First-principles data

HISS gives TiMnTe8 (space group P422) (remark: doubtful: it relaxed to a cell whose proportions differ from the given one's by over 8%) a net magnetic moment μ of 0.41 μB per atom. DFT (PBEsol) predicts that the (100) TiLaGe surface (space group P4/nmm) (thickness t = 8.2 Å) has a net magnetic moment μ of 0.21 μB per atom. DFT (r2SCAN) gives the (010) Cr2Ag2SiS6 surface (space group C2/m) (thickness t = 10.2 Å) (remark: not the ground state) a net magnetic moment μ of 0.55 μB per atom. DFT (PBEsol) gives the (101) AlFe3V2 surface (space group P4/mmm) (thickness t = 10.8 Å) a net magnetic moment μ of 0.13 μB per atom. hybrid DFT (HSE06) predicts that the (11-20) Ti2TaO6 surface (space group P-31m) (thickness t = 7.4 Å) has a net magnetic moment μ of 0.11 μB per atom. HISS gives the (101) MnTl2Cl2Br4 surface (space group I4/mmm) (thickness t = 11.4 Å) a net magnetic moment μ of 0.33 μB per atom. DFT (PBEsol) gives Ga3NbTi4 (space group I4/mcm) a net magnetic moment μ of 0.11 μB per atom. hybrid DFT (HSE06) predicts that the (001) surface of MnFeB3 (space group Cmcm) (5.9 Å film) has a net magnetic moment μ of 1.00 μB per atom. rVV10 predicts that a 2D sheet of Rh2BaF12 (space group P-1) (2 layers thick) has a net magnetic moment μ of 0.27 μB per atom. hybrid DFT (HSE06) predicts that the (100) FeCaPN surface (space group P4/nmm) (thickness t = 5.4 Å) has a net magnetic moment μ of 0.50 μB per atom. DFT (r2SCAN) gives the (010) CuPt3Mn surface (space group Cmcm) (thickness t = 9.2 Å) (remark: not the ground state) a net magnetic moment μ of 0.89 μB per atom. HSE12s predicts that PdCo (space group P-6m2) has a net magnetic moment μ of 1.26 μB per atom. In the lab, PdCo (alloy, Fm-3m) shows a saturation moment per atom of 1.165 μB (magnetic induction). PBEsol+SOC predicts that thortveitite-type Mn2As2O7 (remark: not the ground state) has a net magnetic moment μ of 0.91 μB per atom. DFT (PBEsol) predicts that SnIr2U2 (space group P4/mbm) has a net magnetic moment μ of 0.36 μB per atom. r2SCAN+rVV10 gives the (100) Ni4Pd3Pt surface (space group I4/mmm) (thickness t = 7.5 Å) a net magnetic moment μ of 0.67 μB per atom. LDA+U predicts that the (0001) AmCl3 surface (space group P63/m) (thickness t = 4.1 Å) has a net magnetic moment μ of 1.50 μB per atom. N12-SX predicts that VInMgCl6 (space group P312) has a net magnetic moment μ of 0.22 μB per atom. DFT (r2SCAN) predicts that the (110) PdCo2Fe3 surface (space group P4/mmm) (thickness t = 5.8 Å) has a net magnetic moment μ of 2.19 μB per atom. HISS gives the (111) VK2Br6 surface (space group Fm-3m) (thickness t = 11.7 Å) a net magnetic moment μ of 0.11 μB per atom. SOGGA gives a (110) film of Co3Pt2Al (about 8 Å thick ({110} on the underlying tetragonal axes), with Cu for the outermost Al) a net magnetic moment μ of 0.92 μB per atom. DFT (PBEsol) predicts that the (100) VTiW2O8 surface (space group Imm2) (thickness t = 10.1 Å) has a net magnetic moment μ of 0.05 μB per atom. HISS predicts that the (101) MnK2Cl4Br2 surface (space group I4/mmm) (thickness t = 11.3 Å) has a net magnetic moment μ of 0.33 μB per atom. vdW-DF2 gives Co2Mn2SiGe (space group P-6m2) a net magnetic moment μ of 0.81 μB per atom. BEEF-vdW predicts that the (100) CuEuOSe surface (space group P4/nmm) (thickness t = 3.9 Å) has a net magnetic moment μ of 1.58 μB per atom.